Task: estimate the DFT (PBEsol) result for Ti3In5 [Cmmm].
Answer: ΔE$_{f}$ -0.2 eV atom⁻¹

Task: estimate the r2SCAN meta-GGA result for Al4PSb3 [R3m].
Answer: ΔE$_{f}$ -0.3 eV atom⁻¹

Task: estimate the DFT-LDA result for Cd$_{6}$Se$_{4}$TeS [C222, #21].
Answer: ΔE$_{f}$ -0.5 eV atom⁻¹

Q: What does RPA@r2SCAN give for RuCuZn$_{2}$ [P4/mmm, #123]?
A: The ΔE$_{f}$ is -0.2 eV atom⁻¹.

Q: What does HSE06 hybrid DFT give for CuTaF6 [P42/mcm]?
A: The ΔE$_{f}$ is -2.8 eV atom⁻¹.

Task: estimate the r2SCAN meta-GGA result for alpha-molybdenum monoboride.
Answer: ΔE$_{f}$ -0.5 eV atom⁻¹
In the lab, it shows a formation enthalpy of -103.9 kJ/mol (powder, 298 K).

Task: estimate the r2SCAN+rVV10 result for beta-chromium heminitride [P$\bar{3}$1m, #162].
Answer: ΔE$_{f}$ -0.3 eV atom⁻¹
As measured, it has a formation enthalpy of -125.52 kJ/mol (298 K).

Task: estimate the r2SCAN meta-GGA result for PtSn [Pm$\bar{3}$m, #221].
Answer: ΔE$_{f}$ -0.2 eV atom⁻¹
In the lab, PtSn (P63/mmc) shows a formation enthalpy of -117.2 kJ/mol (298 K, direct calorimetry).